First-principles data

formula & symmetry & system & expt. & method & remark & calculated bandgap [eV] \\
\hline
WTe2 & - & sheet & - & DFT-LDA & - & 1.22 \\
BiSbS3 & - & sheet & - & WC & - & 0.78 \\
orthorhombic CuGaAsCl & No. 24 & -1.6% isotropic strain within the (100) plane & - & HSE & - & 1.29 \\
γ-GaSe & R3m & - & band gap 2.0 eV & HSE06@PBE & - & 1.37 \\
rhombohedral SnGeSi12 & No. 160 & -0.75% isotropic strain within the (0001) plane & - & GFN1-xTB (tight binding) & - & 0.00 \\
ScPb2BiO6 & Amm2 & on the lattice of ScPb2NbO6 & - & r²SCAN & - & 0.32 \\
hexagonal K3Sb & - & pressurized to 2 GPa & K3Sb (α, P63/mmc) at ambient pressure: band gap 1.1 eV & GLLB-SC & - & 2.62 \\
monoclinic FeMoSi2 & No. 4 & -1% isotropic strain within the (001) plane & - & GGA-PBEsol & - & 0.00 \\
SnSi7 & P-43m & +1% biaxial strain in the (001) plane, other dimensions held & - & optB88-vdW & - & 0.43 \\
TaNb2Sb3 & Cm & - & - & GGA-PBE & - & 0.00 \\
rhombohedral NaInO2 & No. 166 & pressurized to 10 GPa & NaInO2 (R-3m): optical gap 3.85 eV (from a Tauc plot, at an unstated temperature, by diffuse reflectance, on a powder) & HSE06@PBE & - & 3.74 \\
monoclinic HfTiIr2Si4 & No. 6 & pressurized to 1.5 GPa & - & GGA-PBEsol & - & 0.00 \\
layered hexagonal ScN & - & - & ScN (Fm-3m): band gap 0.9 eV & GW (G₀W₀@LDA) & - & 1.62 \\
In2GaP3 & Imm2 & - & - & PBE0@PBE & - & 2.27 \\
monoclinic AuGaSSe & No. 8 & -0.5% isotropic strain within the (001) plane & - & r2SCAN+D3(BJ) & - & 0.00 \\
trigonal Sb2TeSe & No. 156 & +2% (0001) biaxial strain, out-of-plane dimension fixed & - & DFT-LDA & doubtful: the gap is so narrow that the bands may be crossed or inverted & 0.04 \\
trigonal MgHgZnS3 & No. 156 & -2.4% isotropic strain within the (0001) plane & - & r2SCAN+D3(BJ) & - & 1.39 \\
rhombohedral Al5PAs4 & No. 160 & - & - & r2SCAN+D3(BJ) & - & 1.73 \\
tetragonal Zn4GeSi3N8 & No. 81 & +0.8% isotropic strain within the (110) plane & - & r²SCAN & - & 3.30 \\
rhombohedral C3Si2 & No. 160 & +1% isotropic strain within the (0001) plane & - & GGA-PBE & - & 0.70 \\
W3MoS4Se4 & Cm & +3% shear strain between [001] and [010] & - & GFN1-xTB (tight binding) & - & 1.32 \\
trigonal Cd3Hg3S3TeSe2 & No. 157 & - & - & GGA-PBEsol & - & 0.00 \\
orthorhombic TaNb3C4 & No. 44 & - & - & r²SCAN & - & 0.00 \\
Al2NCl & P3m1 & - & - & optB88-vdW & - & 0.00 \\
Y2C3 & I-43d & -0.5% uniaxial strain along [111] & unstrained Y2C3 (Pu2C3 type, I-43d): band gap 0 eV (a metal, no gap) & GGA-PBEsol & - & 0.00 \\
rhombohedral BaFe2HfO6 & No. 155 & - & - & RPBE & - & 0.00 \\
monoclinic NbReSi4 & No. 12 & +2.4% isotropic strain within the (001) plane & - & GGA-PBE & - & 0.00 \\
hexagonal RePBr & No. 187 & - & - & optB88-vdW & - & 0.00 \\
LaNaOS & P4/nmm & on the lattice of LaAgOS & - & MS2 & - & 3.60 \\
hexagonal Mg4Ga2O7 & No. 194 & - & - & PBE0@PBE & - & 4.84 \\
elpasolite Cs2LiYCl6 & No. 225 & pressurized to 6 GPa & Cs2LiYCl6 (Fm-3m) at ambient pressure: band gap 7.5 eV (estimate from optical spectroscopy) & r²SCAN & - & 5.34 \\
cubic NiHgF3 & No. 221 & ferromagnetic (111) sheets with alternating magnetization & - & BLYP+U & - & 0.00 \\